compound	symmetry	theory	remark	result	measured
rocksalt EuSe	Fm-3m	vdW-DF3-opt2	the same as its TO mode, since it is a metal in this method	zone-center LO phonon frequency 147 cm⁻¹	zone-centre LO phonon = 189 cm⁻¹ (cubic, 2 K, IR measurement)
Bi4GeTe7	P-3m1	r²SCAN	-	cell parameter a 4.382 angstrom; c 25.110 angstrom	a = 4.356, c = 23.928 Å (powder X-ray diffraction)
rocksalt CsH	Fm-3m	HSEsol	-	cell parameter a 6.270 angstrom	a = 6.389 Å (rock-salt)
CeRhAs	Pnma	vdW-DF-cx	-	net magnetization 0.00 μB/atom	-